Simulation summary

Formula; Symmetry; Case; Theory; Remark; Result; experimental value
CsMgF3; Pm-3m, cubic; -; r2SCAN+D3(BJ)-ATM; -; volume per atom 15 Å³ per atom; -
AgHf2Sb3; P-4m2; -; DFT-r2SCAN; -; ΔHf -0.4 eV/atom; -
AlCu; Pm-3m, cubic; -; DFT-PBEsol; -; "N(E) within ~0.2 eV of EF 0.323 states/eV per atom; average Fermi velocity 8.950 10⁵ m/s; ΔE (vs. P-1 phase) 68.05 meV atom⁻¹"; -
InAl2N3; Cmc21, orthorhombic; -; HSE06@PBE; -; theoretical direct gap Eg,dir 3.314 eV; -
ilmenite-type NiTiO3; -; -; DFT-PBEsol; doubtful: it includes the strain energy of another functional's geometry; ΔHf -2.1 eV/atom; formation enthalpy -1202 kJ/mol (298 K, Kubaschewski's thermochemical tables)
PtNi4; R-3m, rhombohedral; ε_biax = +2% in the (0001) plane; rVV10; -; magnetization M 0.6 Bohr magnetons per atom; -
AuTe2I; Pmma, orthorhombic; +1.5% [010]/[100] shear strain; DFT-r2SCAN; -; "mean nearest-neighbour distance 2.889 Å; minimum distance from Au to its nearest neighbors 2.710 Å; longest Au bond length in the first coordination shell 2.716 Å"; -
CeRu4P12; Im-3; -; DFT-PBEsol; doubtful: the gap is so narrow that the bands may be crossed or inverted; theoretical direct gap Eg,dir 0.074 eV; optical gap 0.2 eV (filled skutterudite, optical)
PbSiGe2; P-4m2, tetragonal; ε_biax = -1% in the (001) plane; PET-MAD-S 1.6 (machine-learned potential); -; "total energy per atom referenced to zero strain 1.510 meV atom⁻¹; ⟨σ∥⟩ (tension positive) -0.928 GPa"; -
Pb3HfTi2O9; Cmmm; -; DFT-PBE; -; ΔHf -2.4 eV/atom; -
PdPtGeSi; Pm, monoclinic; ε_biax = -1% in the (001) plane; DFT-PBEsol; -; "a-axis lattice constant 5.586 Å; lattice parameter b 3.557 Å; c-axis lattice parameter 6.144 Å; mass per unit volume 10.94 g/cc; mean nearest-neighbour distance 2.443 Å; minimum distance from Pt to its nearest neighbors 2.408 Å"; -
Y3ScGa2N6; Pmmm, orthorhombic; constrained to the Y3ScIn2N6 lattice; DFT-r2SCAN; -; "mean nearest-neighbour distance 2.373 Å; mean distance between the gallium site and the 6 closest atoms 2.386 Å"; -
LaHg2; P6/mmm, hexagonal; ε_biax = -2% in the (0001) plane; DFT-r2SCAN; -; "a-axis lattice constant 4.916 Å; c-axis lattice parameter 3.791 Å; mass per unit volume 11.30 g/cc; mean nearest-neighbour distance 3.030 Å; minimum distance from La to its nearest neighbors 3.413 Å; longest La bond length in the first coordination shell 3.791 Å"; unstrained LaHg2 (C32, P6/mmm): a = 4.95, c = 3.63 Å
ScInN2; P4/mmm, tetragonal; -; DFT-PBE; -; compression modulus 177 GPa; -
TiZrGe2O8; I-4m2, tetragonal; constrained to the HfZrGe2O8 lattice; DFT-PBE; doubtful; electron effective mass m* 4.04 m₀; -
Mg2GeZnO4; P4/mmm, tetragonal; -; MACE-MPA-0 (machine-learned potential); -; volume per atom 11 Å³ per atom; -
Hf4WC5; R-3m; -; PW91; -; N(E) within ~0.2 eV of EF 0.205 states/eV per atom; -
WTe2; -; two-dimensional crystal, +3% in-plane biaxial strain; HSEsol; -; ionisation energy 5.2 eV; -
FeCo9; P-6m2, hexagonal; 1.5 GPa; WC; -; "N(E) within ~0.2 eV of EF 0.970 states/eV per atom; spin polarisation in the vicinity of the Fermi level -55.24 %; maximum spin magnetic moment on a single atom 2.212 Bohr magnetons"; -
Ti3Al5; Pmmm, orthorhombic; ε_biax = +3% in the (010) plane; EAM (force field); -; "total energy per atom referenced to zero strain 5.579 meV atom⁻¹; ⟨σ∥⟩ (tension positive) 1.477 GPa"; -
In2AlNAs2; P3m1; -; DFT-PBE; -; ΔHf -0.2 eV/atom; -
SnGeO4; P21/c, monoclinic; ε_biax = +1.6% in the (001) plane; DFT-PBEsol; -; "longest Ge bond length in the first coordination shell 2.006 Å; lattice strain perpendicular to the (001) planes -1.179 %"; -
MgS; P63mc, hexagonal; 1.5 GPa; HSE06@PBE; -; theoretical direct gap Eg,dir 4.624 eV; -
WN; P63/mmc, hexagonal; -; DFT (LDA); -; N(E) within ~0.2 eV of EF 0.313 states/eV per atom; -